Compound, Symmetry, Functional, Remark, Magnetic moment per atom [μB per atom], experimental value
Ba2Ge, Pnma, r2SCAN, -, 0.0, -
Co2MnSn, Fm-3m, r2SCAN, -, 1.3, saturation moment per atom 1.27 μB (saturation magnetisation)
Ag₃CuNi, P4/nmm, r2SCAN, the magnetic order is undecided, 0.0, -
V₂LiO₄, Fd3̄m, r2SCAN, -, 0.4, -
Zn₄Cr₂Lu, I4/mmm, r2SCAN, -, 0.0, -
AlScMgSe₄, Imma, r2SCAN, -, 0.0, -
Li₂S, P3̄m1, r2SCAN, -, 0.0, -
IrHfAg₂O₅, P2₁, r2SCAN, the magnetic order is undecided, 0.1, -